First-principles data

GeSi2N4 [No. 9] (ε_[010] = -2.4%, uniaxial) was studied in GFN1-xTB (tight binding), where its volume equals 10.8 Å3/atom.
VNbN2 [Pmm2] was studied in DFT (PBEsol), where its volume equals 9.5 Å3/atom.
In3PAsSb [No. 44] (-0.75% equibiaxial strain in (100)) was studied in AM05, where its strain energy equals 1.007 meV atom⁻¹ and its mean in-plane stress σ_∥ (positive = tensile) equals -0.751 GPa.
Within r2SCAN meta-GGA, ZrVSe4 [No. 7] is found to have an average DOS within approximately ±0.4 eV of the Fermi level of 0.289 states/eV per atom, a spin polarisation near the Fermi level of 63.90 % and a maximum local spin moment of 1.411 Bohr magnetons.
CsK3 [Fm-3m] was studied in DFT (PBE) (remark: doubtful), where its volume equals 80.8 Å3/atom.
Ga5AlN4P2 [No. 8] was studied in LAK, where its calculated direct gap E_g,dir equals 0.578 eV.
When HfO2 (P21/c) is measured, the volume is 11.53 Å³/atom (diffraction). rutile HfO2 was studied in DFT (PBE), where its volume equals 12.5 Å3/atom.
Within PET-OMat-S (machine-learned potential), Ti2TaNbW4 [P2/m] (+0.75% uniaxial strain along [100]) is found to have a strain energy of 0.438 meV atom⁻¹ and a σ_uniaxial (tensile > 0) of 1.105 GPa.
Pb4SnSe5 [I4/mmm] was studied in SevenNet-l3i5 (machine-learned potential), where its elastic stiffness coefficient c44 equals 12.70 GPa, its isotropic Poisson ratio (VRH) equals 0.298, its polycrystalline longitudinal elastic wave velocity v_l equals 3.143 km/s, its polycrystalline transverse sound velocity equals 1.687 km/s and its Θ_D (elastic) equals 181.2 K.
Measurements on MoN (P63mc) find a volume of 10.01 Å³/atom (diffraction). Within PET-OMAD-S (machine-learned potential), MoN [No. 194] is found to have a volume of 9.8 Å3/atom.
Within DFT (PBEsol), Li4ScNbN4 [No. 10] (ε_[100] = -3%, uniaxial) is found to have a volume of 9.2 Å3/atom.
Within DFT (PBE), L10 PdFe is found to have a volume of 14.0 Å3/atom.
LaY3Mn4O12 [No. 111] was studied in r2SCAN meta-GGA, where its magnetic moment equals 0.80 Bohr magnetons per atom.
Within DFT (PBE), TaNbCo6 [No. 123] (-0.8% equibiaxial strain in (001)) is found to have an average DOS within approximately ±0.2 eV of the Fermi level of 0.931 states/eV per atom.
Ti3CN2 [No. 71] was studied in GFN1-xTB (tight binding), where its volume equals 9.4 Å3/atom.
Within DFT-LDA, Ba2ZrTiO6 [No. 225] (ε_[001] = +1%, uniaxial) is found to have an electron effective mass m* of 0.57 mₑ.
Within DFT (PBEsol), wurtzite SiGe (-2.4% equibiaxial strain in (0001)) is found to have a strain energy of 16.66 meV atom⁻¹ and a mean in-plane stress σ_∥ (positive = tensile) of -5.369 GPa.
Measurements on RuO2 (P42/mnm) at ambient pressure find a volume of 10.45 Å³/atom (diffraction). Within PET-MAD-S 1.6 (machine-learned potential), rutile-type RuO2 (at 3 GPa) is found to have a volume of 10.3 Å3/atom.
Measurements on BiScO3 (C2) at ambient pressure find a volume of 13.73 Å³/atom (diffraction). Within SevenNet-0 (machine-learned potential), BiScO3 [No. 221] (at 5 GPa) is found to have a volume of 13.1 Å3/atom.
Within SevenNet-l3i5 (machine-learned potential), Sc3GaN4 [P4/mmm] (+3.6% shear strain between [100] and [001]) is found to have a strain energy of 6.042 meV atom⁻¹ and a shear stress component of 4.806 GPa.
rutile SnO2 [No. 136] ([100]–[001] shear strain: +1.5%) was studied in MACE-MPA-0+D3(BJ) (machine-learned potential), where its strain energy equals 0.761 meV atom⁻¹ and its shear stress component equals 1.319 GPa.
Within DFT (PBE), 6H-SiC [No. 186] (P63mc symmetry prior to optimization) (remark: doubtful: it includes the strain energy of another functional's geometry) is found to have a ΔE relative to P3m1 of -0.36 meV atom⁻¹.
Na2Fe2Nb4O13 [C2/m] was studied in r2SCAN meta-GGA, where its maximum local spin moment equals 3.670 Bohr magnetons.
Experiment gives Ni (Fm-3m) an ordered moment of 0.62 μB (for Ni, neutron scattering). Within optB88-vdW, fcc Ni (antiferromagnetic order between adjacent (111) planes) is found to have a maximum local spin moment of 0.012 Bohr magnetons.
Within DFT (PBE), Ca2WMoO8 [No. 5] (-3.6% strain along the [010] axis, no transverse cell relaxation) (remark: doubtful) is found to have an electron effective mass m* of 5.09 mₑ.
wurtzite CdS [No. 186] (+3% equibiaxial strain in (0001)) was studied in DFT (PBE), where its min. optical phonon freq. at Γ (imag. as negative) equals 46.20 1/cm.
Within PW91, TiMnS4 [No. 14] is found to have a magnetic moment of 0.35 Bohr magnetons per atom.
Within PET-OMat-S (machine-learned potential), ScCo4Al8 [No. 139] (+0.8% equibiaxial strain in (110)) is found to have a strain energy of 1.354 meV atom⁻¹ and a mean in-plane stress σ_∥ (positive = tensile) of 1.928 GPa.
Within GFN1-xTB (tight binding), Pb5SSe4 [No. 71] (ε_[001] = +3.6%, uniaxial) is found to have a volume of 25.6 Å3/atom.
Within DFT (PBEsol), LaAlGe [I41md] is found to have an enthalpy of formation of -0.74 eV/atom.
Within DFT (PBE), AgPd6AuSn4 [P-3m1] (at 6 GPa) (remark: doubtful) is found to have an average DOS within approximately ±0.4 eV of the Fermi level of 0.355 states/eV per atom.
Within DFT (PBEsol), Sr3Hf2ZrO9 [No. 164] is found to have a volume of 13.9 Å3/atom.